Q: What does HSE06 give for B4PAsSb2 [R3m]?
A: The unit-cell parameter a is 3.499 angstrom, the unit cell dimension c is 34.38 angstrom, the density ρ is 5.367 g/cm³, the nearest-neighbor distance averaged over all atoms is 2.072 angstrom, the minimum distance from Sb to its nearest neighbors is 2.182 angstrom and the longest Sb–X distance (X = first-shell neighbor) is 2.279 angstrom.

Task: estimate the r2SCAN result for Pb3SnSeTe3 [P4/mmm] (+2% biaxial strain in the (001) plane).
Answer: unit-cell parameter a 4.624 angstrom, unit cell dimension c 12.80 angstrom, density ρ 7.291 g/cm³, nearest-neighbor distance averaged over all atoms 3.167 angstrom, minimum distance from Te to its nearest neighbors 3.177 angstrom and longest Te–X distance (X = first-shell neighbor) 3.298 angstrom

Q: What does r2SCAN give for BaMgIn3 [I4mm]?
A: The unit-cell parameter a is 4.863 angstrom, the unit cell dimension c is 12.54 angstrom, the density ρ is 5.666 g/cm³ and the nearest-neighbor distance averaged over all atoms is 3.058 angstrom.

Q: What does r2SCAN give for A15 W?
A: The unit-cell parameter a is 5.053 angstrom, the density ρ is 18.92 g/cm³ and the nearest-neighbor distance averaged over all atoms is 2.601 angstrom.
Measurements on W (Pm-3n) find a = 5.046 Å (β, cubic) and a density of 19.1 g/cm³ (β (A15, Cr3Si type), pycnometric).

Q: What does r2SCAN give for LiTiIrSn [F-43m]?
A: The unit-cell parameter a is 6.275 angstrom, the density ρ is 9.832 g/cm³, the nearest-neighbor distance averaged over all atoms is 2.717 angstrom and the mean interatomic distance between tin and its 8 nearest neighbouring atoms is 2.717 angstrom.

Task: estimate the r2SCAN result for AlBP2 [Pmn21] (+0.75% uniaxial strain along [100]).
Answer: unit-cell parameter a 3.496 angstrom, lattice parameter b 6.305 angstrom, unit cell dimension c 5.732 angstrom, density ρ 2.621 g/cm³, nearest-neighbor distance averaged over all atoms 2.076 angstrom and minimum distance from B to its nearest neighbors 1.974 angstrom

Task: estimate the r2SCAN result for Nb3Cu2 [I4/mmm].
Answer: unit-cell parameter a 3.290 angstrom, unit cell dimension c 14.46 angstrom, density ρ 8.612 g/cm³, nearest-neighbor distance averaged over all atoms 2.679 angstrom and mean interatomic distance between copper and its 14 nearest neighbouring atoms 2.880 angstrom

Q: What does r2SCAN give for GaAl3SbAs3 [R3m] (-3.6% uniaxial strain along [1-100])?
A: The unit-cell parameter a is 4.000 angstrom, the unit cell dimension c is 40.39 angstrom, the density ρ is 4.324 g/cm³, the nearest-neighbor distance averaged over all atoms is 2.463 angstrom, the minimum distance from As to its nearest neighbors is 2.446 angstrom and the longest As–X distance (X = first-shell neighbor) is 2.482 angstrom.

Q: What does r2SCAN give for NaNbO2 [R3m]?
A: The unit-cell parameter a is 2.949 angstrom, the unit cell dimension c is 17.51 angstrom, the density ρ is 5.586 g/cm³, the nearest-neighbor distance averaged over all atoms is 2.188 angstrom and the mean interatomic distance between sodium and its 6 nearest neighbouring atoms is 2.343 angstrom.

Task: estimate the r2SCAN result for AlB2N3 [Imm2] (at 5 GPa).
Answer: unit-cell parameter a 2.708 angstrom, lattice parameter b 8.136 angstrom, unit cell dimension c 3.895 angstrom, density ρ 3.507 g/cm³, nearest-neighbor distance averaged over all atoms 1.608 angstrom and minimum distance from B to its nearest neighbors 1.564 angstrom

Task: estimate the r2SCAN result for Ba6NaCd2In3 [Immm] (biaxially strained by +1% in the (010) plane).
Answer: unit-cell parameter a 6.103 angstrom, lattice parameter b 8.529 angstrom, unit cell dimension c 18.34 angstrom, density ρ 4.926 g/cm³, nearest-neighbor distance averaged over all atoms 3.679 angstrom and minimum distance from Na to its nearest neighbors 3.797 angstrom

Task: estimate the r2SCAN result for MgCN2 [R-3m] (at 4 GPa).
Answer: unit-cell parameter a 3.201 angstrom, unit cell dimension c 14.07 angstrom, density ρ 2.566 g/cm³, nearest-neighbor distance averaged over all atoms 1.457 angstrom, minimum distance from N to its nearest neighbors 1.222 angstrom and longest N–X distance (X = first-shell neighbor) 1.222 angstrom
As measured, MgCN2 (R-3m) at ambient pressure has a = 3.273, c = 14.128 Å (powder X-ray diffraction).